First-principles data

We ran HSEsol on Sr8CoIrAu2 (I4/mmm) (remark: doubtful) and found that its highest spin moment of any atom is 2.123 μB. When Cu2CoGeSe4 (I-42m) is calculated with HSE12, the highest spin moment of any atom is 2.576 μB. When NaTbO2 (I4_1/amd) ((001) plane strained biaxially by +1%) is calculated with HISS, the highest spin moment of any atom is 5.906 μB, the strain energy is 2.088 meV atom⁻¹ and the direction-averaged in-plane stress σip (positive for tension) is 2.384 GPa. We ran DFT (r2SCAN) on Gd2Si2O7 (C2/m) ((100) plane strained biaxially by -0.75%) and found that its highest spin moment of any atom is 6.919 μB, its strain energy is 0.851 meV atom⁻¹ and its direction-averaged in-plane stress σip (positive for tension) is -1.353 GPa. When VSe (P6_3/mmc) (uniaxial [0001] strain of +2%) is calculated with MN12-SX (remark: not the ground state), the highest spin moment of any atom is 2.640 μB. We ran PBEsol+SOC on VH4O2Br2 (C2/m) (remark: not the ground state) and found that its highest spin moment of any atom is 2.608 μB and its maximum on-site orbital magnetic moment (absolute value) is 0.014 μB. When L12 CrNi3 is calculated with hybrid DFT (HSE06), the highest spin moment of any atom is 3.244 μB. We ran LDA+U on La2TiInO6 (R-3) and found that its highest spin moment of any atom is 0.825 μB. We ran MGGAC on MnGa2S4 (I-4) ((001) plane strained biaxially by +1.5%) and found that its highest spin moment of any atom is 4.474 μB. We ran PBE0 on Cu2NiSiO4 (P2/m) (-1.6% uniaxial strain along [001]) and found that its highest spin moment of any atom is 1.710 μB, its strain energy is 2.229 meV atom⁻¹ and its uniaxial stress σ (positive in tension) is -4.314 GPa. When Ca2LaRuO6 (P-1) (cell parameters taken from Ba2LaRuO6) is calculated with mBJ, the highest spin moment of any atom is 2.190 μB. We ran N12 on Ag2FeInO4 (C2/m) and found that its highest spin moment of any atom is 3.537 μB. We ran HSE12s on MnO (Cmc2_1) (remark: doubtful: it relaxed to a cell whose proportions differ from the given one's by over 8%) and found that its highest spin moment of any atom is 4.302 μB. Experiment gives MnO (rocksalt with rhombohedral distortion below the Neel temperature, Fm-3m) an ordered moment of 4.892 μB (for Mn). When Ba2CuNiO4 (C2/m) is calculated with LDA+U, the highest spin moment of any atom is 0.580 μB. When Ba2MoZnN (P4/mmm) is calculated with HISS (remark: doubtful: the result may have an error that comes from the set-up or the analysis), the highest spin moment of any atom is 1.669 μB. When CsOsF6 (R-3) (uniaxial [1-100] strain of -1.5%) is calculated with DFT (LDA), the highest spin moment of any atom is 1.908 μB, the strain energy is 0.650 meV atom⁻¹ and the uniaxial stress σ (positive in tension) is -0.940 GPa. When BaVZnF6 (P312) is calculated with hybrid DFT (HSE06), the highest spin moment of any atom is 2.451 μB. We ran r2SCAN+rVV10 on BaCoF6 (R-3m) and found that its highest spin moment of any atom is 3.474 μB. When Ag2RuBr6 (R-3) is calculated with hybrid DFT (HSE06), the highest spin moment of any atom is 1.563 μB. We ran HISS on VF2Cl2 (P2/c) (3 GPa) and found that its highest spin moment of any atom is 0.887 μB. When Ti2CoS3 (P6322) is calculated with hybrid DFT (HSE06) (remark: not the ground state), the highest spin moment of any atom is 1.953 μB. When CoCu2In2 (P3m1) is calculated with HSE12s (remark: doubtful), the highest spin moment of any atom is 2.046 μB. We ran DFT (r2SCAN) on orthorhombic GdScO3 (uniaxial [001] strain of -2%) and found that its highest spin moment of any atom is 6.913 μB, its strain energy is 3.470 meV atom⁻¹ and its uniaxial stress σ (positive in tension) is -4.356 GPa. When CdNiC2O6 (R-3) ((0001) plane strained biaxially by +2%) is calculated with hybrid DFT (HSE06), the highest spin moment of any atom is 1.785 μB, the strain energy is 6.059 meV atom⁻¹ and the direction-averaged in-plane stress σip (positive for tension) is 4.686 GPa. When wolframite-type NiWO4 is calculated with DFT (LDA) (remark: not the ground state), the highest spin moment of any atom is 1.475 μB. In the lab, it shows an ordered moment of 2.25 μB (for Ni, by neutron diffraction, on a single crystal). When TbTlSe2 (R-3m) is calculated with HISS, the highest spin moment of any atom is 6.008 μB. When BaNi2Ge2O7 (I4/mmm) is calculated with r2SCAN+rVV10 (remark: not the ground state), the highest spin moment of any atom is 1.673 μB. We ran LDA+U on Pb2NiF6 (P-3) and found that its highest spin moment of any atom is 1.799 μB. When YTiBr2Cl4 (P1) is calculated with PBEsol+SOC, the highest spin moment of any atom is 0.853 μB and the maximum on-site orbital magnetic moment (absolute value) is 0.060 μB. We ran SCAN on HfVSi2O7 (C2) (4.5 GPa) and found that its highest spin moment of any atom is 2.633 μB. When SrMnF6 (R-3m) is calculated with PBEsol+SOC, the highest spin moment of any atom is 2.676 μB and the maximum on-site orbital magnetic moment (absolute value) is 0.021 μB. When CuNiO2 (C2/m) (+1% biaxial strain in the (001) plane, other dimensions held) is calculated with hybrid DFT (HSE06) (remark: doubtful), the highest spin moment of any atom is 1.669 μB.